Simulation summary

* NbSiAs in P4/nmm, -3% biaxial strain in the (110) plane: PBEsol resistivity ρ at 300 K 29.6 μΩ-cm; vs measured: unstrained NbSiAs (P4/nmm): resistivity 410 μΩ cm (300 K)
* AlB2-type NbB2 in P6/mmm: PBEsol resistivity ρ at 300 K 8.5 μΩ-cm; vs measured: resistivity 32 μΩ cm (hexagonal)
* rhombohedral Hf2BTe in R-3m, no. 166: r²SCAN resistivity ρ at 300 K 29.3 μΩ-cm
* Pd3Sn in I4/mmm, on the lattice of Ni3Sn: r²SCAN resistivity ρ at 300 K 2.3 μΩ-cm
* cubic AgRuMgSi in F-43m, no. 216: r²SCAN resistivity ρ at 300 K 19.9 μΩ-cm
* tetragonal Cu2RhIr in P4mm, no. 99: r²SCAN resistivity ρ at 300 K 15.5 μΩ-cm
* rhombohedral Al9LaSc2 in R-3m, no. 166: r²SCAN resistivity ρ at 300 K 30.8 μΩ-cm
* monoclinic WNbTaSi6 in P2, no. 3: PBEsol resistivity ρ at 300 K 40.5 μΩ-cm
* hexagonal Ba2Zn2SiAl in P-6m2, no. 187: PBEsol resistivity ρ at 300 K 53.5 μΩ-cm
* TaPd2Zn in P4/mmm: PBEsol resistivity ρ at 300 K 10.6 μΩ-cm
* tetragonal PtRh2Mo3 in P4/mmm, no. 123, on the lattice of V3Rh2Pt: PBEsol resistivity ρ at 300 K 9.6 μΩ-cm
* tetragonal SnPt2AgSr in I-4m2, no. 119, on the lattice of SrMgPt2Sn: r²SCAN resistivity ρ at 300 K 19.9 μΩ-cm
* tetragonal Nb2WSi2 in P4/mbm, no. 127: PBEsol resistivity ρ at 300 K 36.1 μΩ-cm
* hexagonal ZrHfCS in P6_3mc, no. 186: PBEsol resistivity ρ at 300 K 12.5 μΩ-cm
* Au3Zn in P4/mmm: r²SCAN resistivity ρ at 300 K 7.4 μΩ-cm
* orthorhombic InCuAuPd in Pmmm, no. 47: PBEsol resistivity ρ at 300 K 7.9 μΩ-cm
* tetragonal Pd2Ge in I4/mmm, no. 139: PBEsol resistivity ρ at 300 K 6.9 μΩ-cm
* tetragonal Zr3In in I4/mmm, no. 139: PBEsol resistivity ρ at 300 K 46.6 μΩ-cm
* ZrNbSiC in P63mc: r²SCAN resistivity ρ at 300 K 33.7 μΩ-cm
* orthorhombic AlTi2 in Cmcm, no. 63: PBEsol resistivity ρ at 300 K 59.7 μΩ-cm
* RuIr in P4/nmm, on the lattice of RuNi: r²SCAN resistivity ρ at 300 K 4.1 μΩ-cm
* tetragonal Ir2Hf2Ca in I4/mmm, no. 139, on the lattice of CaNb2Ir2: PBEsol resistivity ρ at 300 K 32.8 μΩ-cm
* orthorhombic AlTiSi in Cmcm, no. 63: r²SCAN resistivity ρ at 300 K 14.2 μΩ-cm
* monoclinic V4Ta2CN2 in C2, no. 5, on the lattice of Ta2Nb4CN2: PBEsol resistivity ρ at 300 K 68.5 μΩ-cm